Q: What does r2SCAN meta-GGA give for Sr3BiO6 (R-3)?
A: The lattice constant a is 6.222 Å, the lattice constant c is 14.80 Å, the density is 5.700 g/cm³ and the mean distance to the nearest neighbour is 2.215 Å.

Task: estimate the r2SCAN meta-GGA result for Y2Pt6Al (C2/m) (biaxial ε∥ = +1.5%, (001) plane).
Answer: lattice constant a 9.744 Å, lattice constant b 5.663 Å, lattice constant c 6.152 Å, density 13.89 g/cm³, mean distance to the nearest neighbour 2.588 Å and shortest distance from Y to its first shell of neighbours 2.977 Å

Task: estimate the DFT (PBEsol) result for LaSn (Pm-3m).
Answer: lattice constant a 3.902 Å, density 7.198 g/cm³ and mean distance to the nearest neighbour 3.380 Å

In experiments on CS2 (Cmce) at ambient pressure, the density is 1.554 g/cm³.
Task: estimate the HSE06+D3 result for CS2 (Pbcn) (at 2 gigapascals).
Answer: lattice constant a 5.611 Å, lattice constant b 7.290 Å, lattice constant c 6.799 Å, density 1.818 g/cm³, mean distance to the nearest neighbour 1.539 Å and mean distance from the S site to its first shell of neighbours 1.539 Å

Task: estimate the r2SCAN meta-GGA result for Ag5Cu3 (P2/m).
Answer: lattice constant a 6.936 Å, lattice constant b 2.824 Å, lattice constant c 6.981 Å, density 10.01 g/cm³, mean distance to the nearest neighbour 2.608 Å and β of the conventional cell 117.7 °

Q: What does r2SCAN meta-GGA give for BaAgAlF6 (P312) (at 3 gigapascals)?
A: The lattice constant a is 5.701 Å, the lattice constant c is 4.909 Å, the density is 4.641 g/cm³, the mean distance to the nearest neighbour is 1.954 Å, the shortest distance from F to its first shell of neighbours is 1.805 Å and the longest distance from F to its first shell of neighbours is 1.805 Å.

In the lab, YPd2Al (P63/mmc) shows a = 4.339, c = 9.105 Å (single crystal, single-crystal X-ray diffraction).
Task: estimate the r2SCAN meta-GGA result for YPd2Al (P63/mmc).
Answer: lattice constant a 4.348 Å, lattice constant c 9.142 Å, density 7.293 g/cm³ and mean distance to the nearest neighbour 2.698 Å

Q: What does r2SCAN+rVV10 give for MnN2Se2 (P-3m1) (biaxial ε∥ = -1.5%, (0001) plane)?
A: The lattice constant a is 3.479 Å, the lattice constant c is 9.968 Å, the density is 3.830 g/cm³, the mean distance to the nearest neighbour is 1.923 Å, the shortest distance from N to its first shell of neighbours is 1.108 Å and the longest distance from N to its first shell of neighbours is 1.108 Å.

Measurements on TiSOCl6 (P-1) find a = 6.179, b = 7.675, c = 10.714 Å (140 K, X-ray diffraction, on the paper's own axes).
Q: What does r2SCAN+D3(BJ) give for TiSOCl6 (P-1)?
A: The lattice constant a is 6.150 Å, the lattice constant b is 7.644 Å, the lattice constant c is 10.71 Å, the density is 2.342 g/cm³, the mean distance to the nearest neighbour is 2.035 Å and the shortest distance from Ti to its first shell of neighbours is 2.190 Å.

Q: What does r2SCAN meta-GGA give for UBi2O6 (P-3m1) (biaxial ε∥ = +3%, (0001) plane)?
A: The lattice constant a is 4.018 Å, the lattice constant c is 9.204 Å, the density is 9.703 g/cm³, the mean distance to the nearest neighbour is 2.194 Å, the shortest distance from U to its first shell of neighbours is 1.959 Å and the longest distance from U to its first shell of neighbours is 1.959 Å.

Task: estimate the r2SCAN meta-GGA result for Ba3Ge2Si2 (Immm) (biaxial ε∥ = +0.75%, (001) plane).
Answer: lattice constant a 4.223 Å, lattice constant b 5.131 Å, lattice constant c 19.18 Å, density 4.902 g/cm³, mean distance to the nearest neighbour 2.891 Å and shortest distance from Ge to its first shell of neighbours 2.505 Å

Task: estimate the r2SCAN+D3(BJ) result for C6H11NO5 (P1) (+1.5% uniaxial strain parallel to [010]).
Answer: lattice constant a 5.369 Å, lattice constant b 5.876 Å, lattice constant c 6.489 Å, density 1.604 g/cm³, mean distance to the nearest neighbour 1.078 Å and shortest distance from N to its first shell of neighbours 1.035 Å

Q: What does HSE06 hybrid DFT give for Cs2NiTeO6 (P-3m1) (at 12 gigapascals)?
A: The lattice constant a is 5.897 Å, the lattice constant c is 4.925 Å, the density is 6.137 g/cm³, the mean distance to the nearest neighbour is 2.092 Å, the shortest distance from Ni to its first shell of neighbours is 1.870 Å and the longest distance from Ni to its first shell of neighbours is 1.870 Å.

Task: estimate the HSE06 hybrid DFT result for NaBiW2O8 (C2/m).
Answer: lattice constant a 10.23 Å, lattice constant b 11.10 Å, lattice constant c 7.264 Å, density 7.410 g/cm³, mean distance to the nearest neighbour 1.915 Å and β of the conventional cell 127.7 °

Q: What does r2SCAN+rVV10 give for Sn5S7 (P-3m1) (biaxial ε∥ = -1.6%, (0001) plane)?
A: The lattice constant a is 3.809 Å, the lattice constant c is 21.84 Å, the density is 4.950 g/cm³, the mean distance to the nearest neighbour is 2.652 Å, the shortest distance from Sn to its first shell of neighbours is 2.595 Å and the longest distance from Sn to its first shell of neighbours is 2.914 Å.

Measurements on unstrained Mg3P2O8 (farringtonite, P21/c) find a density of 2.76 g/cm³ (calculated from X-ray cell).
Q: What does r2SCAN meta-GGA give for Mg3P2O8 (Cmce) (biaxial ε∥ = +1%, (001) plane)?
A: The lattice constant a is 5.943 Å, the lattice constant b is 11.01 Å, the lattice constant c is 7.861 Å, the density is 3.394 g/cm³, the mean distance to the nearest neighbour is 1.651 Å and the shortest distance from P to its first shell of neighbours is 1.536 Å.

Task: estimate the HSE06+D3 result for Hf2PtSe3Te3 (Cm) (+0.8% uniaxial strain along [100]).
Answer: lattice constant a 14.76 Å, lattice constant b 3.849 Å, lattice constant c 8.898 Å, density 8.092 g/cm³, mean distance to the nearest neighbour 2.634 Å and shortest distance from Pt to its first shell of neighbours 2.523 Å

Task: estimate the r2SCAN meta-GGA result for Ca2Ni2Al (Immm).
Answer: lattice constant a 4.014 Å, lattice constant b 5.443 Å, lattice constant c 9.018 Å, density 3.784 g/cm³ and mean distance to the nearest neighbour 2.646 Å

Experiment gives C10H24N2NiO6 (C2) a = 9.85, b = 6.428, c = 13.097 Å (single crystal, 150 K, single-crystal X-ray diffraction, on the paper's own axes).
Task: estimate the r2SCAN+rVV10 result for C10H24N2NiO6 (C2) (at 2 gigapascals).
Answer: lattice constant a 9.313 Å, lattice constant b 5.904 Å, lattice constant c 12.52 Å, density 1.675 g/cm³, mean distance to the nearest neighbour 1.111 Å and shortest distance from Ni to its first shell of neighbours 2.025 Å

Experimentally, C28H30O2S2 (P-1) has a = 5.118, b = 7.873, c = 15.815 Å (single crystal, 293 K, single-crystal X-ray diffraction, on the paper's own axes).
Q: What does r2SCAN+D3(BJ) give for C28H30O2S2 (P-1)?
A: The lattice constant a is 4.984 Å, the lattice constant b is 7.755 Å, the lattice constant c is 15.22 Å, the density is 1.340 g/cm³, the mean distance to the nearest neighbour is 1.167 Å and the shortest distance from C to its first shell of neighbours is 1.082 Å.

Q: What does r2SCAN meta-GGA give for In4Al3As4P3 (R3m) (at 1.5 GPa)?
A: The lattice constant a is 4.093 Å, the lattice constant c is 70.47 Å, the density is 4.544 g/cm³, the mean distance to the nearest neighbour is 2.480 Å, the shortest distance from P to its first shell of neighbours is 2.343 Å and the longest distance from P to its first shell of neighbours is 2.554 Å.

Measurements on Ti3O5 (C2/c) find a = 10.115, b = 5.074, c = 7.182 Å (on the paper's own axes) and a density of 4.35 g/cm³ (γ, monoclinic, X-ray density).
Task: estimate the r2SCAN meta-GGA result for γ-Ti3O5 (C2/c).
Answer: lattice constant a 10.11 Å, lattice constant b 5.041 Å, lattice constant c 7.211 Å, density 4.368 g/cm³, mean distance to the nearest neighbour 1.946 Å and β of the conventional cell 112.2 °

Q: What does r2SCAN+rVV10 give for CdHg2S2Se (C2)?
A: The lattice constant a is 7.029 Å, the lattice constant b is 4.275 Å, the lattice constant c is 9.731 Å, the density is 7.484 g/cm³, the mean distance to the nearest neighbour is 2.440 Å and the β of the conventional cell is 94.66 °.

In experiments on FePt (tetraferroplatinum, P4/mmm), the density is 15.07 g/cm³.
Task: estimate the DFT (PBEsol) result for FePt (Pmma).
Answer: lattice constant a 4.281 Å, lattice constant b 2.688 Å, lattice constant c 4.621 Å, density 15.67 g/cm³ and mean distance to the nearest neighbour 2.603 Å

As measured, C2H4O2SSe (Pc) has a = 5.62, b = 5.429 Å (single crystal, 173 K, single-crystal X-ray diffraction, on the paper's own axes).
Task: estimate the r2SCAN+D3(BJ) result for C2H4O2SSe (Pc) (at 6 gigapascals).
Answer: lattice constant a 5.168 Å, lattice constant b 5.063 Å, lattice constant c 8.148 Å, density 3.011 g/cm³, mean distance to the nearest neighbour 1.278 Å and shortest distance from O to its first shell of neighbours 1.446 Å

As measured, CO2 (solid, Pa-3) at ambient pressure has a density of 1.568 g/cm³ (solid).
Q: What does r2SCAN+D3(BJ) give for CO2 (Pbcn) (at 6 gigapascals)?
A: The lattice constant a is 4.364 Å, the lattice constant b is 5.651 Å, the lattice constant c is 5.275 Å, the density is 2.247 g/cm³ and the mean distance to the nearest neighbour is 1.157 Å.

Q: What does r2SCAN meta-GGA give for CaSn2 (R-3m)?
A: The lattice constant a is 4.463 Å, the lattice constant c is 16.46 Å, the density is 4.867 g/cm³ and the mean distance to the nearest neighbour is 3.041 Å.

Task: estimate the r2SCAN meta-GGA result for Sr6LiMgIn4 (C2/m).
Answer: lattice constant a 11.61 Å, lattice constant b 8.097 Å, lattice constant c 9.239 Å, density 4.094 g/cm³, mean distance to the nearest neighbour 3.500 Å and β of the conventional cell 108.4 °

Task: estimate the r2SCAN meta-GGA result for La3LuBiSb3 (Amm2).
Answer: lattice constant a 4.580 Å, lattice constant b 12.95 Å, lattice constant c 9.146 Å, density 7.141 g/cm³, mean distance to the nearest neighbour 3.188 Å and shortest distance from Bi to its first shell of neighbours 3.181 Å

Q: What does r2SCAN+rVV10 give for AlGa3Sn4Te4 (Pm)?
A: The lattice constant a is 7.437 Å, the lattice constant b is 4.295 Å, the lattice constant c is 12.36 Å, the density is 5.244 g/cm³, the mean distance to the nearest neighbour is 2.652 Å and the β of the conventional cell is 101.6 °.

Task: estimate the r2SCAN meta-GGA result for IrAgCuAl5 (P3m1).
Answer: lattice constant a 4.261 Å, lattice constant c 7.914 Å, density 6.653 g/cm³ and mean distance to the nearest neighbour 2.506 Å

Experiment gives Ni3GeTe2 (P63/mmc) a = 3.911, c = 16.02 Å (hexagonal) and a density of 7.89 g/cm³ (hexagonal, X-ray density).
Task: estimate the r2SCAN+D3(BJ) result for Ni3GeTe2 (P63/mmc).
Answer: lattice constant a 3.901 Å, lattice constant c 16.26 Å, density 7.807 g/cm³ and mean distance to the nearest neighbour 2.460 Å